orthorhombic KTl2CuO2 [#58] was studied in optB88-vdW, where its net spin moment equals 0.00 μ_B/atom.
Within vdW-DF-cx, trigonal HfTa2Te6 [#162] is found to have a net spin moment of 0.00 μ_B/atom.
rhombohedral CdAlAsS [#160] was studied in r²SCAN, where its net spin moment equals 0.00 μ_B/atom.
Within r²SCAN, orthorhombic Ca5Si2O8(SO4) [#62] is found to have a net spin moment of 0.00 μ_B/atom.
Within r²SCAN, tetragonal Zr4AlGe7 [#119] is found to have a net spin moment of 0.00 μ_B/atom.
tetragonal LaNiBi2 [#129] was studied in r²SCAN, where its net spin moment equals 0.00 μ_B/atom.
monoclinic LiUNbO6 [#14] was studied in r²SCAN, where its net spin moment equals 0.00 μ_B/atom.
Within r²SCAN, monoclinic Lu2Fe2Ge2C [#12] is found to have a net spin moment of 0.00 μ_B/atom.
In the lab, UIrAl (P-62m) shows a saturation moment per atom of 0.32 μB (magnetization). UIrAl [P-62m] was studied in r²SCAN, where its net spin moment equals 0.00 μ_B/atom.
Within r²SCAN, HfMnIr2 [P4/mmm] is found to have a net spin moment of 0.00 μ_B/atom.
monoclinic ZrNb2Te6 [#12] was studied in r²SCAN+D4, where its net spin moment equals 0.00 μ_B/atom.
chalcopyrite LiGaTe2 was studied in r²SCAN+rVV10, where its net spin moment equals 0.00 μ_B/atom.
Within r²SCAN, Nb4Ru [C2/m] is found to have a net spin moment of 0.00 μ_B/atom.
Within PBEsol, tetragonal La3Ni4P4O2 [#139] is found to have a net spin moment of 0.00 μ_B/atom.
triclinic Gd3InMo6O24 [#1] was studied in r²SCAN (remark: the magnetic order is undecided), where its net spin moment equals 0.62 μ_B/atom.
Within r²SCAN, tetragonal CrPt2 [#139] is found to have a net spin moment of 0.00 μ_B/atom.
Within r²SCAN, rhombohedral Na2Ca3Cl8 [#166] is found to have a net spin moment of 0.00 μ_B/atom.
Within r²SCAN+rVV10, tetragonal AgMgGaTe3 [#122] is found to have a net spin moment of 0.00 μ_B/atom.
Within r²SCAN, monoclinic Hf5TaC4 [#12] is found to have a net spin moment of 0.00 μ_B/atom.
Sc2Se3 [Fddd] was studied in r²SCANh, where its net spin moment equals 0.00 μ_B/atom.
Within r²SCAN, cubic Fe31Ga [#225] is found to have a net spin moment of 2.53 μ_B/atom.
Within vdW-DF-cx, LaTe3 [Cmcm] is found to have a net spin moment of 0.00 μ_B/atom.
monoclinic Mn5O8 [#12] was studied in r²SCAN+U, where its net spin moment equals 0.00 μ_B/atom.
hexagonal Pt2Bi3 [#194] was studied in r²SCAN, where its net spin moment equals 0.00 μ_B/atom.